crystal & space group & theory & result & measured \\
\hline
Cs$_{3}$GaS$_{3}$ & C2/m & r2SCAN+rVV10 & gap slope with pressure 190 meV/GPa; calculated gap slope with log volume -3.36 eV; calculated least direct gap slope with log volume -3.36 eV; hydrostatic bulk modulus 17.7 GPa & - \\
Te$_{2}$O$_{3}$F$_{2}$ & P-1 & r2SCAN+rVV10 & gap slope with pressure -29.9 meV/GPa; calculated gap slope with log volume 0.99 eV; calculated least direct gap slope with log volume 0.59 eV; hydrostatic bulk modulus 33.1 GPa & - \\
Cs4CuAgAs2 & C2/m & r2SCAN+rVV10 & gap slope with pressure -72.2 meV/GPa; calculated gap slope with log volume 1.46 eV; calculated least direct gap slope with log volume 1.10 eV; hydrostatic bulk modulus 20.3 GPa & - \\
Li$_{4}$P$_{2}$O$_{7}$ & P2$_{1}$/c & r2SCAN meta-GGA & gap slope with pressure 78.1 meV/GPa; calculated gap slope with log volume -4.63 eV; calculated least direct gap slope with log volume -4.73 eV; hydrostatic bulk modulus 59.3 GPa & - \\
ZnNiPdO$_{4}$ & Imma & r2SCAN+U & gap slope with pressure -3.0 meV/GPa; calculated gap slope with log volume 0.53 eV; calculated least direct gap slope with log volume 0.51 eV; log moment slope with log volume -0.04; hydrostatic bulk modulus 175 GPa & - \\
BaIn2Se4 & I422 & r2SCAN+rVV10 & gap slope with pressure -41.9 meV/GPa; calculated gap slope with log volume 1.25 eV; calculated least direct gap slope with log volume -0.89 eV; hydrostatic bulk modulus 29.8 GPa & - \\
Cd$_{4}$TeSe$_{3}$ & R3m & r2SCAN+rVV10 & gap slope with pressure 27.7 meV/GPa; calculated gap slope with log volume -1.40 eV; calculated least direct gap slope with log volume -1.40 eV; hydrostatic bulk modulus 50.5 GPa & - \\
YCrSbO$_{6}$ & P-31c & r2SCAN+U & gap slope with pressure 0.1 meV/GPa; calculated gap slope with log volume -0.02 eV; calculated least direct gap slope with log volume -0.23 eV; log moment slope with log volume 0.38; hydrostatic bulk modulus 161 GPa & - \\
C$_{22}$H$_{26}$Br$_{2}$N$_{2}$O$_{2}$ & P-1 & r2SCAN+rVV10 & gap slope with pressure -87.8 meV/GPa; calculated gap slope with log volume 1.02 eV; calculated least direct gap slope with log volume 0.73 eV; hydrostatic bulk modulus 11.6 GPa & - \\
BiInV$_{2}$O$_{8}$ & P-3m1 & r2SCAN meta-GGA & gap slope with pressure 9.1 meV/GPa; calculated gap slope with log volume -0.95 eV; calculated least direct gap slope with log volume -0.37 eV; hydrostatic bulk modulus 105 GPa & - \\
CaYV2O6 & Pc & r2SCAN+U & gap slope with pressure -11.1 meV/GPa; calculated gap slope with log volume 2.11 eV; calculated least direct gap slope with log volume 2.24 eV; log moment slope with log volume 0.33; hydrostatic bulk modulus 190 GPa & - \\
Co2As2O5 & P-1 & r2SCAN+U & gap slope with pressure 12.2 meV/GPa; calculated gap slope with log volume -0.51 eV; calculated least direct gap slope with log volume -0.50 eV; log moment slope with log volume 0.01; hydrostatic bulk modulus 41.7 GPa & - \\
GaF$_{3}$ & Cmcm & r2SCAN meta-GGA & gap slope with pressure 141 meV/GPa; calculated gap slope with log volume -6.55 eV; calculated least direct gap slope with log volume -6.64 eV; hydrostatic bulk modulus 46.4 GPa & GaF3 (R-3c): bulk modulus = 28 GPa (powder, angle-dispersive X-ray diffraction up to 10 GPa) \\
TiSn$_{2}$O$_{6}$ & P4$_{2}$/mnm & r2SCAN meta-GGA & gap slope with pressure 14.6 meV/GPa; calculated gap slope with log volume -3.12 eV; calculated least direct gap slope with log volume -3.12 eV; hydrostatic bulk modulus 214 GPa & - \\
Sr3CoPtO6 & C2/c & r2SCAN+U & gap slope with pressure 5.7 meV/GPa; calculated gap slope with log volume -0.69 eV; calculated least direct gap slope with log volume -1.65 eV; log moment slope with log volume 0.00; hydrostatic bulk modulus 121 GPa & - \\
Ba4Bi2S & I4/mmm & r2SCAN+rVV10 & gap slope with pressure -36.6 meV/GPa; calculated gap slope with log volume 1.10 eV; hydrostatic bulk modulus 30.0 GPa & - \\
Sr3Y2O6 & I4/mmm & r2SCAN meta-GGA & gap slope with pressure 60.7 meV/GPa; calculated gap slope with log volume -5.78 eV; calculated least direct gap slope with log volume -4.25 eV; hydrostatic bulk modulus 95.3 GPa & - \\
MoSe2 & P-6m2 & r2SCAN+rVV10 & gap slope with pressure -111 meV/GPa; calculated gap slope with log volume 3.15 eV; calculated least direct gap slope with log volume -0.85 eV; hydrostatic bulk modulus 28.4 GPa & MoSe2 (2H, P63/mmc): bulk modulus = 45.7 GPa (high-pressure X-ray diffraction) \\
Ba$_{2}$Ag$_{2}$HfSe$_{5}$ & C2/m & r2SCAN+rVV10 & gap slope with pressure -39.6 meV/GPa; calculated gap slope with log volume 2.25 eV; calculated least direct gap slope with log volume 1.23 eV; hydrostatic bulk modulus 56.8 GPa & - \\
BaBiSe$_{3}$ & C2/m & r2SCAN+rVV10 & gap slope with pressure -81.5 meV/GPa; calculated gap slope with log volume 2.18 eV; calculated least direct gap slope with log volume 2.00 eV; hydrostatic bulk modulus 26.8 GPa & - \\
C$_{20}$H$_{14}$F$_{4}$I$_{2}$N$_{2}$O$_{4}$ & P-1 & r2SCAN+rVV10 & gap slope with pressure -159 meV/GPa; calculated gap slope with log volume 1.65 eV; calculated least direct gap slope with log volume 1.62 eV; hydrostatic bulk modulus 10.4 GPa & - \\
SrHfO$_{3}$ & Cmcm & r2SCAN meta-GGA & gap slope with pressure 17.6 meV/GPa; calculated gap slope with log volume -2.94 eV; calculated least direct gap slope with log volume -3.11 eV; hydrostatic bulk modulus 167 GPa & - \\
La$_{2}$NbO$_{5}$ & I4/m & r2SCAN meta-GGA & gap slope with pressure -18.1 meV/GPa; calculated gap slope with log volume 2.32 eV; calculated least direct gap slope with log volume 2.27 eV; hydrostatic bulk modulus 128 GPa & - \\
C8H12Br2O & P-1 & r2SCAN+rVV10 & gap slope with pressure -16.1 meV/GPa; calculated gap slope with log volume 0.19 eV; calculated least direct gap slope with log volume 0.09 eV; hydrostatic bulk modulus 12.1 GPa & - \\